First-principles data

[PBE+D3(BJ)] rhombohedral zinc indium sulfide, 2D sheet, thickness 1 layer: calculated band gap E_g = 0.00 eV [measured: bulk ZnIn2S4 (R3m): band gap = 2.99 eV (single crystal, 91 K, optical absorption)]